Calculated properties

Ti2MnCo [P4/mmm] | MACE-MPA-0 (machine-learned potential) | elastic constant C44: 65.93 GPa
monoclinic Ga₃In₃As₂P₄ [#8] | GGA-PBEsol | density: 4.858 g/cm³ | mean distance to the nearest neighbour: 2.425 Å | lattice constant a: 7.013 Å | lattice constant b: 12.15 Å | lattice constant c: 7.039 Å | β of the conventional cell: 109.4 °
trigonal Zn₃Au₂Cu₇ [#150] | DFT-LDA | density of states within about 0.4 eV of the Fermi level: 0.267 states/eV per atom | energy of mixing from Cu3Zn and Au3Zn in the P-6m2 structure: -2.188 meV/atom
NbRu2Ti [Fm-3m] | GGA-PBE (remark: doubtful: it includes the strain energy of another functional's geometry) | formation energy: -0.46 eV per atom
trigonal Li₂NaH₃ (101̄0) [#164], 13.1 Å film | GGA-PBEsol | electron affinity: 1.31 eV
cubic AlZnPdSc (1 1 0) [#216], 11.3 Å film | PW91 (remark: doubtful: it includes the strain energy of another functional's geometry) | surface energy: 1.16 J/m²
ordered Sb₂Se₁.₅Te₁.₅, substitutional bismuth on the selenium site (site 3 of 3) in a sheet, 1 in 6 | GGA-PBE (remark: doubtful) | work function: 5.07 eV
Fe2NiSi [F-43m] | GGA-PBEsol | volume: 10.8 Å³ per atom
rhombohedral SnPbI₆ [#146], two-dimensional crystal, 1 layer | r²SCAN+D3(BJ) | mean distance to the nearest neighbour: 2.933 Å | height between the outermost atoms: 3.448 Å | lattice constant a: 7.634 Å
trigonal ordered W₀.₅Mo₀.₅Al₅ [#149], neutral aluminum monovacancy (site 3 of 5), 36-atom cell | GGA-PBEsol | density of states within about 0.4 eV of the Fermi level: 0.287 states/eV per atom
rhombohedral VNbC₂ [#166], neutral nitrogen interstitial defect, 28-atom cell | GGA-PBE | density of states within about 0.4 eV of the Fermi level: 0.439 states/eV per atom
trigonal ordered Hg₀.₅Zn₀.₅S₀.₅Se₀.₅ (112̄0) [#156], 6.0 Å film | HSE06 hybrid DFT | ionization energy: 6.31 eV
Pu2C3-type La₂C₃, neutral carbon monovacancy, 40-atom cell | r²SCAN+D3(BJ) | density of states within about 0.4 eV of the Fermi level: 0.516 states/eV per atom
trigonal GeS₂ [#154] | WC (remark: doubtful: it includes the strain energy of another functional's geometry) | formation energy: -0.25 eV per atom; vs lab value: GeS2 (phase not stated): formation enthalpy = -125.4 kJ/mol (298 K)
ε-SnAg₃ [#59] | PBE+D3 | density of states within about 0.2 eV of the Fermi level: 0.287 states/eV per atom
Na [Im-3m] | revPBE+D3 | volume: 38.6 Å³ per atom; vs lab value: volume = 37.71 Å³/atom (5 K, diffraction)